Simulation summary

When Co2MnO5(OH) in Pmn21, orthorhombic is calculated with r²SCAN, the volume is 8 Å³/atom.

We ran r²SCAN on Zr6AlGe in Cm, monoclinic and found that its volume is 21 Å³/atom.

When Cr4Si3 in Pbcm, orthorhombic is calculated with r²SCAN, the volume is 12 Å³/atom.

We ran r²SCAN on body-centered tetragonal Ga (NM calculation) and found that its volume is 18 Å³/atom. Experimentally, Ga (Cmcm) has a volume of 18.63 Å³/atom (220 K, diffraction).

When LaCrNbO7 in P-1, triclinic (NM calculation) is calculated with r2SCAN+rVV10, the volume is 14 Å³/atom.

We ran r2SCAN+U on PbNiO(BO3) in Pnma and found that its volume is 12 Å³/atom.

When Hf3O4 in I-4m2, tetragonal is calculated with r²SCAN, the volume is 12 Å³/atom.

We ran r2SCAN+rVV10 on ZnAl2TaS6 in R-3m and found that its volume is 20 Å³/atom.

When WSiO4 in C2/m, monoclinic is calculated with HSE06, the volume is 9 Å³/atom.

We ran r2SCAN+U on ZnCo3Fe7GeO16 in Cm, monoclinic and found that its volume is 11 Å³/atom.

When Mo4Si in I4/mmm, tetragonal is calculated with r²SCAN, the volume is 15 Å³/atom.

When Th2OsH3O2 in Immm, orthorhombic is calculated with r2SCAN+rVV10, the volume is 12 Å³/atom.

We ran r2SCAN+rVV10 on GeSb2S7 in P1 and found that its volume is 26 Å³/atom.

We ran r2SCAN+U on SrCa5Mn2As2F10 in R-3m, rhombohedral and found that its volume is 16 Å³/atom.

When ThFe2AlC in Cmcm, orthorhombic is calculated with r²SCAN, the volume is 16 Å³/atom.

When AgAsSe3 in P21/c is calculated with r2SCAN+rVV10, the volume is 27 Å³/atom.

When Mo2SiO6 in P21, monoclinic is calculated with r²SCAN, the volume is 12 Å³/atom.

We ran r²SCAN on RuO(OH) in Pmn21, orthorhombic and found that its volume is 8 Å³/atom.

We ran r2SCAN+rVV10 on GaSb3O6 in P-1, triclinic and found that its volume is 16 Å³/atom.

We ran r²SCAN on Ta4Zn3 in P6/mmm, hexagonal (NM calculation) and found that its volume is 16 Å³/atom.

We ran r²SCAN on NbGa3B2 in P-1, triclinic and found that its volume is 14 Å³/atom.

We ran r²SCAN on CsMn2SbBr2 in P-4m2, tetragonal and found that its volume is 34 Å³/atom.

We ran r²SCAN on Er2LuC2 in P63/mmc and found that its volume is 20 Å³/atom.

When NbAs in I41md, tetragonal is calculated with r²SCAN, the volume is 18 Å³/atom. In the lab, NbAs (I41md) shows a volume of 17.39 Å³/atom (diffraction).

When V9Cr3Ni4 in P-42m is calculated with GGA-PBEsol, the volume is 12 Å³/atom.

We ran r2SCAN+U on YPtCrO5 in P212121, orthorhombic and found that its volume is 11 Å³/atom.

We ran r²SCAN on YPON2 in Pnma, orthorhombic and found that its volume is 10 Å³/atom.

We ran r²SCAN on Zn3Ti2N4 in P-4m2, tetragonal and found that its volume is 12 Å³/atom.

We ran r²SCAN on Ni2Pd7Sb in C2/m, monoclinic and found that its volume is 15 Å³/atom.

When Ba3SiSe5 in I4/mcm, tetragonal is calculated with r²SCAN, the volume is 31 Å³/atom.

When BeMnO2 in P3121, trigonal is calculated with r2SCAN+U, the volume is 9 Å³/atom.

We ran r2SCAN+U+rVV10 on Rb7Mn2I11 in C2/c, monoclinic and found that its volume is 46 Å³/atom.